First-principles data

## ZrRb2Se3 [Cmc2_1]
PBE results
enthalpy of formation: -1.37 eV/atom

## MnMgCl4 [P2/c], double counting: following, kelvin: 600
PBEsol+DMFT at 600 K, paramagnetic results
DMFT band gap in the paramagnetic phase: 5.4 eV
largest long-time local moment (z component, paramagnetic DMFT): 4.9 μ_B
maximum DMFT instantaneous local moment √⟨m_z²⟩: 4.88 μ_B

## La2Mn3FeSi4 [P-4m2]
r2SCAN results
maximum atomic magnetic moment μ_max: 3.61 μ_B
magnetic polarization J: 0.17 T
absolute value of the spin polarization at E_F: 4 %
energy by which FM order is favored over the best competing order: -105 meV per magnetic atom

## MnNaSi2O6 pyroxene
PBE results
theoretical lowest direct bandgap: 1.00 eV

## SnBa4TeS4 [Pmn2_1]
r2SCAN results
mean atomic volume: 33.1 Å^3/atom

## cerium orthophosphate [I4_1/a]
r2SCAN+U results
mean atomic volume: 12.1 Å^3/atom
experimental value: CePO4 (P21/c): volume 12.48 Å³/atom (diffraction)

## Na3Fe2O2S2 [C2/c]
r2SCAN results
maximum atomic magnetic moment μ_max: 3.29 μ_B
magnetic polarization J: 0.00 T
energy by which FM order is favored over the best competing order: -189 meV per magnetic atom

## TlCsI4 [I-4]
PBE results
enthalpy of formation: -0.75 eV/atom